SiC (silicon carbide) (P3m1) | non-SCC DFTB (tight binding) (remark: without LO-TO splitting) | top optical phonon: 803 cm⁻¹ [experiment: SiC (3C (zinc blende), F-43m): highest zone-centre phonon = 797.5 cm⁻¹ (292 K, FTIR reflectance)]
KRbMg2As2 (P4mm) | DFT (r2SCAN) (remark: without LO-TO splitting) | top optical phonon: 298 cm⁻¹
CsMgH₂F (P4/mmm) | SOGGA (remark: without LO-TO splitting) | top optical phonon: 905 cm⁻¹
Sc₃TiIn₄ (I4/mmm) | SevenNet-l3i5 (machine-learned potential) (remark: without LO-TO splitting) | top optical phonon: 213 cm⁻¹
Ca₂MgNi₂ (Immm) | DFT (r2SCAN) (remark: without LO-TO splitting) | top optical phonon: 251 cm⁻¹
CaMgZn₂Al (I-4m2), +1.5% biaxial (001) strain at constant perpendicular cell length | DFT-PBEsol (remark: without LO-TO splitting) | top optical phonon: 261 cm⁻¹
AgMn₂InTe₄ (I-42m), +0.75% (001) biaxial strain | MACE-MPA-0+D3(BJ) (machine-learned potential) (remark: without LO-TO splitting) | top optical phonon: 176 cm⁻¹
In3AlP2Sb2 (Pmm2) | PET-MAD-S 1.6 (machine-learned potential) (remark: without LO-TO splitting) | top optical phonon: 360 cm⁻¹
Ga₂GeTe (I-42d), +3% biaxial (001) strain at constant perpendicular cell length | DFT (r2SCAN) (remark: without LO-TO splitting) | top optical phonon: 271 cm⁻¹
CsRbCaClI3 (Imm2) | DFT-PBEsol (remark: without LO-TO splitting) | top optical phonon: 275 cm⁻¹
Rb4HgSb2 (R-3m) | PET-OMAD-S+D3(BJ) (machine-learned potential) (remark: without LO-TO splitting) | top optical phonon: 198 cm⁻¹
γ-magnesium orthogermanate, +1.5% axial strain in the [001] direction | rigid-ion Morse (force field) (remark: without LO-TO splitting) | top optical phonon: 873 cm⁻¹ [experiment: unstrained Mg2GeO4 (Fd-3m): highest zone-centre phonon = 777 cm⁻¹ (powder, Raman)]
Be₄IrIn (F-43m) | SevenNet-0+D3(BJ) (machine-learned potential) (remark: without LO-TO splitting) | top optical phonon: 735 cm⁻¹
SrCu₂Zn (R-3m) | DFT-PBEsol (remark: without LO-TO splitting) | top optical phonon: 225 cm⁻¹
TiGaO₃ (R-3) | DFT-PBEsol (remark: without LO-TO splitting) | top optical phonon: 638 cm⁻¹
La₂PtGa (P4/mmm) | PET-OMat-S (machine-learned potential) (remark: without LO-TO splitting) | top optical phonon: 114 cm⁻¹